Compound, Symmetry, System, lab value, Method, Result
magnesium scandium zirconium nitride MgSc2Zr2N5, I4/mmm, (112) face, -, PBEsol, WF 2.62 eV
niobium rhenium oxide NbReO6, P2_1/m, -, -, r2SCAN+rVV10, average volume per atom 13.2 Å3/atom
FeAsO4, P3_121, -, FeAsO4 (P21/c): volume = 12.36 Å³/atom (diffraction), HSE06, average volume per atom 15.6 Å3/atom
indium tin oxide In2SnO5, Pnma, -, -, HSE06, calculated VBM–CBM gap 2.56 eV
LuBaHO2, P4/mmm, -, -, r²SCAN, K_0 102 GPa
Be4PTe2I, I-42m, -, -, r2SCAN+rVV10, enthalpy of formation -0.39 eV per atom
Ni7Ga16SeS32, C2/m, -, -, r2SCAN+rVV10, magnetic moment per atom 0.04 μB per atom
Fe8CuBa7As16O44, Amm2, -, -, r2SCAN+U, crystallographic density D_x 4.60 g/cm3; decomposition energy (negative if stable) 19 meV/atom